Computed values

Formula & Functional & Volume per atom [Å³/atom] & measured \\
\hline
diamond cubic Sn & DFT-PBEsol & 35 & volume = 34.19 Å³/atom (diffraction) \\